First-principles data

With HSE, we obtain for In2AgSn2 in P-3m1 a formation energy per atom of 0.1 eV/atom. Calculations on Ta2CrMn2Co in C2/m with HSE yield a density of states within about 0.2 eV of the Fermi energy of 0.577 states/eV per atom. With PET-OMAD-S (machine-learned potential), we obtain for NaBrF2 in P63/mmc (at 8 GPa) (remark: without LO-TO splitting) a maximum zone-center phonon frequency (no LO-TO splitting) of 568 cm-1. Calculations on SrCa2Au3 in P4/mmm (on the lattice of SrCa2Zn3) with GGA-PBEsol yield a phonon-limited in-plane resistivity ρab at 300 K of 15.45 micro-ohm cm, a phonon resistivity ρph parallel to c at T = 300 K of 19.14 micro-ohm cm, an EPC constant λ of 0.419 and an electronic mean free path at T = 300 K of 6.986 nm. Calculations on AlB3N4 in P-43m (at 8 GPa) with HSE yield a calculated bandgap of 5.1 eV. Calculations on Sc3Se2S in Immm with r²SCAN yield a wavenumber of the lowest-lying optical phonon at the Brillouin zone centre (negative if imaginary) of 97.16 cm-1. Calculations on WZ InP (-4.5% biaxial strain in the (10-10) plane, other dimensions held) with GGA-PBEsol yield a ΔE vs. the undeformed cell of 57.08 meV/atom and a ⟨σ∥⟩ (tension positive) of -8.598 GPa. Calculations on Ti2TaPd in P4/mmm with r²SCAN yield a calculated bandgap of 0.0 eV. With HISS+SOC, we obtain for Cu3Ni in P63/mmc (on the lattice of Cu3Al) a calculated bandgap of 0.0 eV. As measured, unstrained Cu0.75Ni0.25 (alloy, Fm-3m) has a band gap of 0 eV (metallic, no gap). Calculations on ScBr3 in Pm-3m with HISS yield a calculated bandgap of 3.6 eV. As measured, ScBr3 (R-3) has an optical gap of 3.5 eV (p to d band edge, approximate, optical absorption). Calculations on AlTe in R3m (at 2 GPa) with r2SCANh yield a calculated smallest direct gap of 2.752 eV. Calculations on RbTaF6 in Fm-3m (+2% uniaxial strain along [001]) with SG4 yield a volume per atom of 27 Å3/atom. With HSE, we obtain for AgGaSe2 in P3m1 a calculated bandgap of 0.8 eV. Experimentally, AgGaSe2 (I-42d) has a band gap of 1.8 eV (powder, optical band gap). Calculations on BaSrPI in R3m with r²SCAN yield a lattice parameter a of 4.638 Å, a unit-cell parameter c of 24.29 Å, a density ρ of 4.214 g cm⁻³, an average nearest-neighbour interatomic distance of 3.214 Å and a mean separation ⟨d⟩ between iodine and its 6 closest neighbors of 3.635 Å. Calculations on MgHgSn2As4 in I-4 with HISS+SOC yield a hole effective mass (harmonic mean over directions) of 0.114 m_0 and a mixing energy relative to HgSnAs2 and MgSnAs2 in the I-42d structure of -0.415 meV/atom. With r²SCAN, we obtain for CdAu2GeS2Se2 in C2 a mean distance between the cadmium site and the 4 closest atoms of 2.636 Å. With r²SCAN, we obtain for LuAu4 in I4/mmm a formation energy per atom of -0.5 eV/atom. Calculations on Ag2AsGaO4 in P-3m1 with MACE-MPA-0 (machine-learned potential) yield a formation energy per atom of -1.0 eV/atom. Calculations on Ti2Te in P63/mmc with HSE yield a density of states within about 0.2 eV of the Fermi energy of 0.483 states/eV per atom. With LDA, we obtain for W2Cu in Fmmm (on the lattice of W2Ag) a density of states within about 0.2 eV of the Fermi energy of 0.678 states/eV per atom and an average band velocity magnitude at EF of 4.978 10⁵ m/s. With SCAN+rVV10, we obtain for TiNi2 in Fd-3m (+1.6% uniaxial strain along [001]) a density of states within about 0.2 eV of the Fermi energy of 1.087 states/eV per atom, a ΔE vs. the undeformed cell of 2.162 meV/atom and a uniaxial stress (tension positive) of 3.926 GPa. With r²SCAN, we obtain for anti-CdI2-type Ti2O in P-3m1 (remark: without LO-TO splitting) a maximum zone-center phonon frequency (no LO-TO splitting) of 498 cm-1. Calculations on CdSe in Fm-3m (at 2 GPa) with HSE (remark: doubtful) yield a calculated smallest direct gap of 1.986 eV. In the lab, CdSe (hexagonal, P63mc) at ambient pressure shows a band gap of 1.74 eV. With HSE, we obtain for LiInSSe in I212121 a calculated bandgap of 2.9 eV. Calculations on ScHfRuNi in F-43m with r²SCAN yield a volume per atom of 16 Å3/atom. Calculations on MgHfNiZn in F-43m (on the lattice of MgHfPtZn) with revTPSS yield a density of states within about 0.2 eV of the Fermi energy of 0.577 states/eV per atom, an average band velocity magnitude at EF of 3.971 10⁵ m/s and a maximum local spin moment of 0.000 μ_B. Calculations on Cs2SnF3Br in I4mm with r2SCAN+D3(BJ) (remark: doubtful: it includes the strain energy of another functional's geometry) yield a formation energy per atom of -2.5 eV/atom. With LDA, we obtain for Sr2BaPbTe4 in P2/m (remark: doubtful: it includes the strain energy of another functional's geometry) a formation energy per atom of -1.4 eV/atom. With PET-OMat-S (machine-learned potential), we obtain for Ni2TaAl3 in Cmmm a G_Hill of 68.61 GPa, an isotropic Young's modulus in the Voigt–Reuss–Hill (VRH) scheme of 178.4 GPa, a ν (Hill average) of 0.300, a longitudinal wave speed cL in a polycrystal of 5.627 km/s, a transverse wave speed cT in a polycrystalline solid of 3.009 km/s and an elastic Debye temperature θD of 416.6 K. With HSE06+D3(BJ), we obtain for Hf3SnSe6Te2 in P2/m a calculated bandgap of 0.0 eV. Calculations on 1T-HfSe2 in P-3m1 with r2SCAN+rVV10 yield a volume per atom of 25 Å3/atom. With PET-OMat-S (machine-learned potential), we obtain for BaAu2P2 in P21/m a bulk modulus of 80 GPa.